DFT results

formula  space group  system  theory  remark  result  measured
MnNi6Zn  #187  ε_[1-100] = -3.6%, uniaxial  r²SCAN  -  calculated band-gap energy 0.0 eV  -
Fe6SnSi  R-3m  -  WC  -  magnetic moment 1.3 μB per atom  -
Ba2FePtO6  #225  biaxially strained by +1.6% in the (110) plane  HSE  -  magnetic moment 0.6 μB per atom  -
ordered AlP0.2Sb0.8  #82  pressure: 1.5 GPa  PET-MAD-S 1.6 (machine-learned potential)  -  V/N 27 A^3/atom  -
AsOF  #4  starting from the P21 structure  rev-vdW-DF2  -  cell length a 4.003 Å; lattice parameter b 4.407 Å; length of lattice vector c 5.633 Å; mass per unit volume 3.693 g/cm3; average nearest-neighbor distance 1.814 Å; β (conventional cell) 95.89 degrees  -
ordered Ti0.75Hf0.25C  #65  -  MACE-MPA-0 (machine-learned potential)  -  arithmetic mean of the Voigt and Reuss shear moduli 191.1 GPa; Young's modulus E in the Hill approximation 457.4 GPa; VRH Poisson's ratio 0.197; polycrystalline P-wave velocity 8.454 km s⁻¹; aggregate shear-wave velocity V_S 5.194 km s⁻¹; θ_D from elastic constants 771.0 K  -
Li8Se3SO16  #3  -  LDA  -  conduction-band effective mass 0.77 m0  -
Hf5Al2N3  #166  -  PET-OMat-S (machine-learned potential)  -  ΔE_f -1.2 eV atom⁻¹  -
Sn6S2PoTe3  #12  ε_[010] = +0.75%, uniaxial  GGA-PBEsol  -  V/N 29 A^3/atom  -
Ba3SnHf2O9  P4/mmm  at 1.5 GPa  GGA-PBEsol  -  conduction-band effective mass 0.44 m0  -
Mg2SiO4  #164  ε_[1-100] = -0.75%, uniaxial  rigid-ion Morse (force field)  -  V/N 11 A^3/atom  unstrained Mg2SiO4 (Pnma): volume = 10.33 Å³/atom (298 K, diffraction)
Cs2BaZn2S4  #12  with the lattice vectors of Cs2BaZn2Se4  SevenNet-0+D3(BJ) (machine-learned potential)  -  arithmetic mean of the Voigt and Reuss shear moduli 9.81 GPa; Young's modulus E in the Hill approximation 24.56 GPa; VRH Poisson's ratio 0.252; polycrystalline P-wave velocity 2.799 km s⁻¹; aggregate shear-wave velocity V_S 1.612 km s⁻¹; θ_D from elastic constants 167.2 K  -
C14H12Br4  P-1  at 1 GPa  HSE06+D3  -  V/N 12 A^3/atom  C14H12Br4 (P-1) at ambient pressure: volume = 12.28 Å³/atom (100 K, diffraction)
CSe2  #136  starting from the P41212 structure  HSE  doubtful: it includes the strain energy of another functional's geometry  relative energy vs. the P42/mnm polymorph -4.81 meV atom⁻¹  -
Pb6CdSe7  #139  -  GFN1-xTB (tight binding)  -  V/N 26 A^3/atom  -
TaFeGa5  #123  ε_biax = -2.25% in the (001) plane, all other strains zero  optPBE-vdW  doubtful: the k-mesh, or the interpolation on it, may be too coarse  near-Fermi-level density of states (DOS, window half-width ≈ 0.2 eV) 0.455 states/eV per atom  -
SbInPAs  #160  pressure: 2 GPa  HSE  -  calculated band-gap energy 0.0 eV  -
SnSi4C  P3m1  -2% biaxial strain in the (0001) plane  r2SCAN+rVV10  -  strain component in the direction normal to (0001) 0.775 %  -
LuIn2BiTe4  #10  -  r²SCAN  -  ΔE_f -0.7 eV atom⁻¹  -
Sc3Al2Ga2N7  #160  -  MACE-MPA-0 (machine-learned potential)  without LO-TO splitting  highest-frequency Γ mode without LO–TO splitting 667 cm-1  -
MgSc4Co5  #123  with the lattice vectors of MgV4Co5  GGA-PBEsol  -  reflectance (589 nm) 48.02 %; index of refraction at 589 nm 2.684; optical extinction coefficient at a wavelength of 589 nm 2.662; index of refraction at 193 nm 1.361; optical extinction coefficient at a wavelength of 193 nm 2.925  -
CrV2WN4  #156  P3m1 ordering, 14% unlike pairs  SevenNet-0 (machine-learned potential)  -  maximum zone-centre vibrational frequency of the computational cell 676.8 cm-1; energy measured from that of the P-6m2 ordering with an unlike-pair fraction of 18% -31.58 meV atom⁻¹  -
rock-salt SnTe  #225  ε_[111] = +1%, uniaxial  r²SCAN  -  threshold energy for strong absorption (10 per micrometer) 0.737 eV; reflectance (589 nm) 72.21 %; index of refraction at 589 nm 2.962; optical extinction coefficient at a wavelength of 589 nm 5.191; index of refraction at 193 nm 1.570; optical extinction coefficient at a wavelength of 193 nm 1.663  unstrained SnTe (rock salt, Fm-3m): refractive index = 6.5 (300 K)
Ru2Co2Ag  #107  with the lattice vectors of Ru2Co2Cu  GGA-PBEsol  -  incompressibility 352 GPa  -